Calculated properties

ScYN2 in C2/m
functional: PBE
V/N: 13 A^3/atom

tetragonal CaCu2GeSe4 in I-4
functional: MACE-MPA-0 (machine-learned potential)
min. optical phonon freq. at Γ (imag. as negative): 45.78 cm-1

Hf3TiNb2N6 in P-3m1
functional: r2SCAN
cell length a: 3.143 angstrom
unit cell dimension c: 15.38 angstrom
crystal density: 10.77 g/cc
mean NN distance: 2.208 angstrom
shortest N–X distance (X in the first shell): 2.194 angstrom
longest center-to-vertex distance in the N coordination polyhedron: 2.263 angstrom

trigonal Se, under biaxial strain of +2% in the (0001) plane
functional: MACE-MPA-0+D3(BJ) (machine-learned potential)
strain energy per atom: 1.729 meV atom⁻¹
mean in-plane normal stress in the tension-positive convention: 0.475 GPa

hcp Fe in P63/mmc, under biaxial strain of +0.5% in the (0001) plane
functional: optB88-vdW
V/N: 10 A^3/atom
measured: unstrained Fe (Im-3m): volume 11.64 Å³/atom (10 K, diffraction)

hexagonal RhCu in P-6m2
functional: PBEsol
net magnetic moment μ: 0.2 μ_B/atom

tetragonal ordered CdS0.5Se0.5 in P4/mmm, uniaxial [001] strain of +1.6%, laterally clamped
functional: PBEsol+SOC
remark: without LO-TO splitting
highest Γ-point phonon frequency: 184 cm-1

orthorhombic NbRhCoAg in Pmmm, biaxially strained by +3% in the (001) plane, cell otherwise fixed
functional: r2SCAN
mean NN distance: 2.723 angstrom
shortest Ag–X distance (X in the first shell): 2.723 angstrom
longest center-to-vertex distance in the Ag coordination polyhedron: 2.895 angstrom

ZrVO4 in Pnna
functional: r2SCAN
max. atomic spin moment m_s: 1.000 μB

tetragonal MoSiC2 in P-4m2
functional: MACE-MPA-0 (machine-learned potential)
shear modulus (VRH average): 68.87 GPa
modulus of elasticity (Hill average): 179.7 GPa
C11: 282.9 GPa
C12: 45.44 GPa
C13: 111.6 GPa
C33: 290.9 GPa

rhombohedral YSc2In2N5 in R3m, ε_[11-20] = +1.5%, uniaxial
functional: r2SCAN
directional harmonic mean hole mass ⟨1/m_h*⟩⁻¹: 0.430 m0

monoclinic ZrSn3O8 in P2
functional: PBEsol
electron effective mass m*: 0.30 m0

tetragonal Zr3NbO8 in P4/mmm, under 4.5 GPa pressure
functional: LDA
V/N: 10 A^3/atom

trigonal ordered In0.75Ga0.25Se in P3m1, ε_[0001] = +1%, uniaxial
functional: PBE+D3(BJ)
remark: without LO-TO splitting
highest Γ-point phonon frequency: 257 cm-1

Li2MgSn in Fm-3m
functional: PET-MAD-S 1.6 (machine-learned potential)
E_f: -0.4 eV per atom

hexagonal WCrP2Cl2 in P-6m2, under 1.5 GPa pressure
functional: rev-vdW-DF2
V/N: 16 A^3/atom